First-principles data

Crystal; Symmetry; System; measured; Theory; Remark; Result
tetragonal Nb5Ge3; -; under biaxial strain of +1% in the (100) plane; unstrained Nb5Ge3 (W5Si3 type, I4/mcm): a = 10.14, c = 5.15 Å (phase composition given as NbGe0.54), density = 8.55 g/cm³ (X-ray density); DFT (r2SCAN); -; "c lattice constant 12.15 Å; mass per unit volume 8.314 g cm⁻³; mean NN distance 2.638 Å; shortest Ge nearest-neighbour distance 2.547 Å; largest Ge–ligand distance in the first coordination shell 3.037 Å; strain perpendicular to the (100) plane -0.595 %"
Ag2CaSe4; I41/a; -; -; DFT (r2SCAN); doubtful: two programs disagree under PBEsol; c lattice constant 12.33 Å
WCu2MgN4; I-42m; under uniaxial strain of +3% in the [100] direction; -; DFT (r2SCAN); -; "c lattice constant 8.782 Å; mass per unit volume 6.746 g cm⁻³; mean NN distance 1.934 Å; shortest N nearest-neighbour distance 1.881 Å; largest N–ligand distance in the first coordination shell 2.076 Å; ⟨ε_⊥⟩ -1.249 %"
Al4Pd5Mg; P4/mmm; under biaxial strain of -2% in the (100) plane; -; DFT (r2SCAN); -; "c lattice constant 15.26 Å; mass per unit volume 7.683 g cm⁻³; mean NN distance 2.625 Å; shortest Mg nearest-neighbour distance 2.765 Å; largest Mg–ligand distance in the first coordination shell 3.141 Å; strain perpendicular to the (100) plane 2.706 %"
CoIr9Ru2; P4/mmm; under biaxial strain of -1% in the (100) plane; -; DFT-PBEsol; -; "c lattice constant 11.26 Å; mass per unit volume 20.43 g cm⁻³; mean NN distance 2.647 Å; shortest Co nearest-neighbour distance 2.634 Å; largest Co–ligand distance in the first coordination shell 2.681 Å; strain perpendicular to the (100) plane 0.797 %"
okayamalite (Ca2B2SiO7); -; under uniaxial strain of +1% in the [100] direction; unstrained Ca2B2SiO7 (P-421m): a = 7.125, c = 4.818 Å (diffraction); DFT (r2SCAN); -; "c lattice constant 4.808 Å; mass per unit volume 3.278 g cm⁻³; mean NN distance 1.639 Å; shortest B nearest-neighbour distance 1.384 Å; largest B–ligand distance in the first coordination shell 1.595 Å; ⟨ε_⊥⟩ -0.249 %"
MnBa2O3; P-3m1; pressurized to 16 GPa; -; hybrid DFT (HSE06); -; "c lattice constant 8.653 Å; mass per unit volume 6.944 g cm⁻³; mean NN distance 2.425 Å; shortest O nearest-neighbour distance 2.270 Å; ΔV/V_0 -12.35 %"
HgZnSSe; P3m1; under biaxial strain of -4.5% in the (10-10) plane; -; DFT-PBEsol; -; "c lattice constant 6.384 Å; mass per unit volume 6.845 g cm⁻³; mean NN distance 2.373 Å; shortest Hg nearest-neighbour distance 2.502 Å; largest Hg–ligand distance in the first coordination shell 2.591 Å; strain perpendicular to the (10-10) plane 5.019 %"
In3Se4; R-3m; -2.4% uniaxial strain along [1-100]; unstrained In3Se4 (layered rhombohedral, R-3m): a = 3.964, c = 39.59 Å; r2SCAN+D3(BJ); -; "c lattice constant 38.55 Å; mass per unit volume 6.275 g cm⁻³; mean NN distance 2.703 Å; shortest In nearest-neighbour distance 2.631 Å; largest In–ligand distance in the first coordination shell 2.828 Å; ⟨ε_⊥⟩ 0.744 %"
Cu2Ir4TiZr; P4/mmm; under biaxial strain of +2% in the (100) plane; -; DFT (r2SCAN); -; "c lattice constant 14.94 Å; mass per unit volume 14.63 g cm⁻³; mean NN distance 2.676 Å; shortest Zr nearest-neighbour distance 2.739 Å; largest Zr–ligand distance in the first coordination shell 2.815 Å; strain perpendicular to the (100) plane -2.141 %"
C4H5N3Se; P-1; -; -; r2SCAN+D3(BJ); doubtful; c lattice constant 6.981 Å
CrMo4Si3; I4/mcm; under biaxial strain of -1% in the (100) plane; -; DFT (r2SCAN); -; "c lattice constant 4.725 Å; mass per unit volume 7.986 g cm⁻³; mean NN distance 2.476 Å; shortest Cr nearest-neighbour distance 2.362 Å; largest Cr–ligand distance in the first coordination shell 2.458 Å; strain perpendicular to the (100) plane 0.804 %"
thiourea phase V (thiocarbamide); -; under uniaxial strain of +2.4% in the [001] direction; CH4N2S (Pnma): a = 7.657, b = 8.588, c = 5.485 Å (diffraction, on the paper's own axes); HSE06+D3; doubtful: the cell may not be fully relaxed; "c lattice constant 5.613 Å; ⟨ε_⊥⟩ -0.238 %"
BiSnGa; I4mm; under biaxial strain of +0.5% in the (100) plane; -; DFT (r2SCAN); -; "c lattice constant 12.25 Å; mass per unit volume 8.495 g cm⁻³; mean NN distance 3.062 Å; shortest Bi nearest-neighbour distance 3.150 Å; largest Bi–ligand distance in the first coordination shell 3.598 Å; strain perpendicular to the (100) plane -0.553 %"
Ta4Zr2TiHfGe4; P4mm; under uniaxial strain of -2% in the [100] direction; -; DFT (r2SCAN); -; "c lattice constant 14.70 Å; mass per unit volume 10.87 g cm⁻³; mean NN distance 2.739 Å; shortest Hf nearest-neighbour distance 2.787 Å; largest Hf–ligand distance in the first coordination shell 2.799 Å; ⟨ε_⊥⟩ 0.860 %"
tristrontium aluminate (Sr3Al2O6); I4/mmm; under biaxial strain of -2.4% in the (100) plane; -; DFT (r2SCAN); -; "c lattice constant 19.73 Å; mass per unit volume 4.939 g cm⁻³; mean NN distance 2.014 Å; shortest Al nearest-neighbour distance 1.779 Å; largest Al–ligand distance in the first coordination shell 1.946 Å; strain perpendicular to the (100) plane 2.444 %"
carbon bisulfide (CS2); Cmce; under biaxial strain of -2.4% in the (001) plane; CS2 (Cmce): a = 6.344, b = 5.524, c = 8.997 Å (single crystal, 143 K, single-crystal X-ray diffraction, on the paper's own axes); HSE06+D3; doubtful: two programs disagree under rVV10; c lattice constant 9.939 Å
WIn6O12; R-3; under biaxial strain of +0.75% in the (11-20) plane; unstrained WIn6O12 (R-3): a = 9.472, c = 8.939 Å (diffraction); hybrid DFT (HSE06); -; "c lattice constant 9.016 Å; mass per unit volume 7.501 g cm⁻³; mean NN distance 2.018 Å; shortest In nearest-neighbour distance 2.065 Å; largest In–ligand distance in the first coordination shell 2.309 Å; strain perpendicular to the (11-20) plane -0.756 %"
YLa2O2; I4/mmm; under uniaxial strain of +3.6% in the [100] direction; -; DFT (r2SCAN); -; "c lattice constant 17.77 Å; mass per unit volume 4.415 g cm⁻³; mean NN distance 2.687 Å; shortest Y nearest-neighbour distance 4.022 Å; largest Y–ligand distance in the first coordination shell 4.359 Å; ⟨ε_⊥⟩ -0.875 %"
ordered CdSe0.5Te0.5; P-4m2; under uniaxial strain of +3% in the [100] direction; -; DFT (r2SCAN); -; "c lattice constant 6.184 Å; mass per unit volume 5.556 g cm⁻³; mean NN distance 2.725 Å; shortest Te nearest-neighbour distance 2.817 Å; largest Te–ligand distance in the first coordination shell 2.827 Å; ⟨ε_⊥⟩ -1.080 %"
tetragonal calcium wolframate; -; under biaxial strain of +2% in the (100) plane; unstrained CaWO4 (scheelite, I41/a): a = 5.24, c = 11.38 Å, density = 6.1 g/cm³ (single crystal); DFT (r2SCAN); -; "c lattice constant 11.59 Å; mass per unit volume 5.952 g cm⁻³; mean NN distance 1.911 Å; shortest O nearest-neighbour distance 1.795 Å; largest O–ligand distance in the first coordination shell 1.805 Å; strain perpendicular to the (100) plane -1.674 %"
C8H28F10N4O2Ti2; P21/c; -; -; DFT-PBEsol; not the ground state; "c lattice constant 11.89 Å; mass per unit volume 1.794 g cm⁻³; mean NN distance 1.232 Å; conventional unit cell angle β 122.6 degrees; shortest C nearest-neighbour distance 1.098 Å; largest C–ligand distance in the first coordination shell 1.103 Å"
K2TeBrCl5; I4mm; under uniaxial strain of -1.2% in the [100] direction; -; DFT (r2SCAN); -; "c lattice constant 10.46 Å; mass per unit volume 2.839 g cm⁻³; mean NN distance 2.790 Å; shortest Br nearest-neighbour distance 2.694 Å; largest Br–ligand distance in the first coordination shell 2.694 Å; ⟨ε_⊥⟩ 0.334 %"
Ga8CoLa2; P4/mmm; under uniaxial strain of -1% in the [100] direction; -; DFT (r2SCAN); -; "c lattice constant 11.51 Å; mass per unit volume 6.903 g cm⁻³; mean NN distance 2.801 Å; shortest La nearest-neighbour distance 3.058 Å; largest La–ligand distance in the first coordination shell 3.471 Å; ⟨ε_⊥⟩ 0.198 %"
stannite HgCu2GeS4; I-42m; under uniaxial strain of -1% in the [100] direction; "unstrained HgCu2GeS4 (I-42m): a = 5.48, c = 10.532 Å (powder X-ray diffraction); unstrained HgCu2GeS4 (stannite, I-42m): density = 5.53 g/cm³ (300 K, X-ray)"; hybrid DFT (HSE06); -; "c lattice constant 10.64 Å; mass per unit volume 5.449 g cm⁻³; mean NN distance 2.301 Å; shortest Cu nearest-neighbour distance 2.327 Å; largest Cu–ligand distance in the first coordination shell 2.328 Å; ⟨ε_⊥⟩ 0.395 %"
ordered Ti0.75Zr0.25S2; R-3m; -; -; r2SCAN+D3(BJ); doubtful; c lattice constant 17.69 Å
SnO; I4/m; -1.2% biaxial strain in the (100) plane; unstrained SnO (P4/nmm): density = 6.45 g/cm³ (given as specific gravity); r2SCAN+rVV10; -; "c lattice constant 3.220 Å; mass per unit volume 5.328 g cm⁻³; mean NN distance 2.105 Å; shortest O nearest-neighbour distance 2.103 Å; largest O–ligand distance in the first coordination shell 2.124 Å; strain perpendicular to the (100) plane 1.171 %"
C6H15N3O7; P21; at 1.5 GPa; C6H15N3O7 (P21): a = 7.851, b = 5.441, c = 12.806 Å (X-ray diffraction, on the paper's own axes); r2SCAN+D3(BJ); doubtful: two programs disagree under rVV10; "c lattice constant 12.51 Å; largest H–ligand distance in the first coordination shell 1.093 Å"
Cu2CdSnTe4; I-42m; +3% uniaxial strain along [100]; "unstrained Cu2CdSnTe4 (I-42m): a = 6.198, c = 12.256 Å (powder); unstrained Cu2CdSnTe4 (tetragonal, I-42m): density = 6.1318 g/cm³ (calculated from lattice parameters, X-ray diffraction)"; DFT (r2SCAN); -; "c lattice constant 12.24 Å; mass per unit volume 5.913 g cm⁻³; mean NN distance 2.652 Å; shortest Te nearest-neighbour distance 2.592 Å; largest Te–ligand distance in the first coordination shell 2.851 Å; ⟨ε_⊥⟩ -1.092 %"
CsClF2; P63/mmc; -; -; hybrid DFT (HSE06); doubtful: two programs disagree under PBEsol; c lattice constant 11.70 Å
Cu5Ir; R32; under biaxial strain of -0.75% in the (10-10) plane; -; DFT (r2SCAN); -; "c lattice constant 12.57 Å; mass per unit volume 11.77 g cm⁻³; mean NN distance 2.556 Å; shortest Ir nearest-neighbour distance 2.562 Å; largest Ir–ligand distance in the first coordination shell 2.585 Å; strain perpendicular to the (10-10) plane 0.831 %"
MoY3O6; R-3; under biaxial strain of +1% in the (10-10) plane; -; DFT (r2SCAN); doubtful: a missing or small moment may come from starting with too little spin, or none; "c lattice constant 9.510 Å; mass per unit volume 5.753 g cm⁻³; mean NN distance 2.132 Å; shortest Mo nearest-neighbour distance 1.975 Å; largest Mo–ligand distance in the first coordination shell 2.202 Å; strain perpendicular to the (10-10) plane -1.405 %"